Calculated properties

We ran r2SCAN+D3(BJ) on C12H11Cl3CoN6 (P-1) (at a pressure of 2 GPa) and found that its calculated band gap is 2.0 eV.
When Sc2ZnGeN4 (I-42m) (at the lattice parameters of ZnIn2GeN4) is calculated with B1WC, the calculated band gap is 3.2 eV.
We ran SevenNet-0 (machine-learned potential) on Sn8Ni7Cu (P-3m1) and found that its atomic volume is 18 Å³ per atom.
We ran r2SCAN+rVV10 on V2OH2F2 (C2/c) (+1.2% shear strain between [010] and [001]) and found that its maximum local spin moment is 1.558 μ_B, its total energy per atom referenced to zero strain is 0.333 meV atom⁻¹ and its stress in shear is 0.828 GPa.
We ran GGA-PBEsol on Ag8ScZr (C2/m) (remark: without LO-TO splitting) and found that its highest phonon wavenumber at q = 0 (without LO–TO splitting) is 254 cm-1.
We ran GGA-PBEsol on TiTe5 (Cmmm) and found that its atomic volume is 28 Å³ per atom.
We ran PET-OMat-S (machine-learned potential) on Ti6CoBi (Pm-3) (at 6 GPa) and found that its atomic volume is 16 Å³ per atom.
When In2NiLu (Cmcm) (+2.4% equibiaxial strain in (001)) is calculated with r²SCAN, the atomic volume is 20 Å³ per atom.
We ran r²SCAN on Cd2SnSe3S (Cm) and found that its atomic volume is 29 Å³ per atom.
We ran rev-vdW-DF2 on Al2ZnGeO6 (P-3m1) and found that its ΔEf is -2.3 eV/atom.
When PtAgCsF6 (P312) (at the lattice parameters of RbAgPtF6) is calculated with DD-r2SCANH, the calculated min. direct gap is 6.376 eV.
When Ni2FeTi (I4/mmm) (at the lattice parameters of TiFePt2) is calculated with GGA-PBEsol (remark: doubtful), the longitudinal wave speed cL in a polycrystal is 4.547 km s⁻¹, the vt (polycrystal) is 2.750 km s⁻¹ and the θD from elastic constants is 375.4 K.
We ran HSE06+D3 on C2N4O4Te3 (C2/c) (+2% uniaxial deformation along [100]) and found that its distance from nitrogen to the furthest atom in its first coordination sphere is 1.899 Å.
We ran MACE-MPA-0 (machine-learned potential) on ordered In0.2Ga0.8Sb (Cm) and found that its incompressibility is 47 GPa.
When Ga2InAu2 (P63/mmc) (+1% uniaxial deformation along [0001]) is calculated with r²SCAN, the a-axis lattice constant is 4.204 Å, the cell length c is 13.21 Å, the ρ_calc is 10.64 g/cm³, the average nearest-neighbor distance is 2.669 Å, the distance from gold to the closest atom in its first coordination shell is 2.624 Å and the distance from gold to the furthest atom in its first coordination sphere is 2.971 Å. Experimentally, unstrained Ga2InAu2 (P63/mmc) has a = 4.205, c = 12.967 Å (powder X-ray diffraction).
We ran HSE on RuTa3 (Pm-3n) and found that its ΔEf is -0.4 eV/atom.